As measured, ScF3 (Pm-3m) has a volume of 16.15 Å³/atom (300 K, diffraction).
Q: What does BEEF-vdW give for ScF3 (scandium fluoride) in P63/mmc?
A: The mean atomic volume is 10.5 Å³ per atom.

Q: What does HSE12s give for the Eu-Cu-Al compound EuCu2Al in R-3m?
A: The mean atomic volume is 21.5 Å³ per atom.

In experiments on C8H8BrNO2 (P21) at ambient pressure, the volume is 10.97 Å³/atom (296 K, diffraction).
Q: What does r2SCAN+D3(BJ)-ATM give for C8H8BrNO2 in P21 (pressure: 1 GPa)?
A: The mean atomic volume is 9.7 Å³ per atom.

Q: What does GGA-PBEsol give for Ga4B3Sb7 in R3?
A: The mean atomic volume is 23.4 Å³ per atom.